Computed values

compound	symmetry	experimental value	method	remark	net magnetic moment [μB per atom]
MnSO4	Cmcm, no. 63	-	PBE	in its own antiferromagnetic order	0.0
AlB2-type UB2	-	-	r2SCAN	-	0.4
A15-type V3Ge	-	-	AM05	-	0.0
CsCl-type CoAl	-	-	r2SCANh	in its own antiferromagnetic order	0.0
HoRh	Pm-3m, no. 221	-	r2SCANh	4f moments left out	0.0
BaCuB2O5	C2	-	r2SCAN+D3	-	0.1
K2Mn(SO4)2·2H2O	P-1	-	r2SCAN+D3	D3 may have made this false; in its own antiferromagnetic order	0.0
Ce3Ga3Ge2O10S3	P-62c, no. 190	-	BEEF-vdW	-	0.1
Eu	Im-3m	-	AM05	in its own antiferromagnetic order	0.0
Fe2As	P4/nmm	-	HSE06+D3	-	2.0
Sc2Co	I4/mcm, no. 140	-	r2SCANh	in its own antiferromagnetic order	0.0
Heusler Cu2MnIn	-	saturation moment per atom 1 μB (moment per Mn)	PBE0	-	1.1